DFT results

## AlBN<sub>2</sub> in Cm, no. 8, neutral boron on the aluminum site (BAl) (4-fold site), 32-atom supercell, referenced to the pure elements
DFT (PBE) results
formation enthalpy: 1.25 eV

## zinc-blende gallium nitride, neutral interstitial hydrogen atom (H<sub>i</sub>), 32-atom supercell
WC results
calculated largest eigenvalue gap in the neighborhood of the Fermi level: 1.591 eV
calculated energy of the lowest unoccupied state relative to the highest occupied state: 0.000 eV
expt.: undoped GaN (zincblende, F-43m): band gap 3.3 eV (0 K)

## AlAsPTl in P3m1, no. 156, (11-20)-oriented surface, 6.2 Å thick film
DFT (PBEsol) results
E<sub>vac</sub> − E<sub>CBM</sub>: 4.62 eV

## Zr2As3Se in P4mm, neutral Zr vacancy (next to 8 As and 1 Se), 24-atom cell
rVV10 results
near-Fermi-level density of states (DOS, window half-width ≈ 0.4 eV): 0.332 states/eV per atom

## rock-salt strontium telluride in Fm-3m, no. 225, (110)-oriented surface, 14.0 Å thick film
PET-OMat-S (machine-learned potential) results
γ<sub>surf</sub>: 0.56 J/m²

## ruthenium dioxide (RuO<sub>2</sub>) in P4<sub>2</sub>/mnm, no. 136
DFT (PBEsol) results
enthalpy of formation: -1.13 eV atom⁻¹
expt.: formation enthalpy -305.1 kJ/mol, or -1.054 eV/atom (298 K, Kubaschewski thermochemical tables)

## Ge<sub>2</sub>N<sub>2</sub>O in Imm2, no. 44, (110)-oriented surface, 8.8 Å thick film
PBEsol+D3 results
γ<sub>surf</sub>: 1.95 J/m²

## rock-salt PbS in Fm-3m, (001) surface, 5.9 Å film
DFT (PBEsol) results
E<sub>vac</sub> − E<sub>CBM</sub>: 2.89 eV
expt.: PbS (Fm-3m): electron affinity 4.6 eV (300 K)

## Cd3HgSb4S8Cl4 in Pm
PBE0@PBE results
calculated electronic band gap: 2.94 eV

## iron monosilicide (FeSi) in P6<sub>3</sub>/mmc, no. 194, (10-10)-oriented surface, 4.8 Å thick film
DFT (PBEsol) results
work function φ: 4.66 eV

## Ag<sub>6</sub>KLiSe<sub>4</sub> in Cm, no. 8
DFT (PBE) results
remark: doubtful: it includes the strain energy of another functional's geometry
excess enthalpy over a mechanical mixture of C2/m KAg<sub>3</sub>Se<sub>2</sub> and C2/m LiAg<sub>3</sub>Se<sub>2</sub>: 20.79 meV/atom

## Al3GaO6 in Cm
DFT (PBEsol) results
enthalpy of formation: -2.81 eV atom⁻¹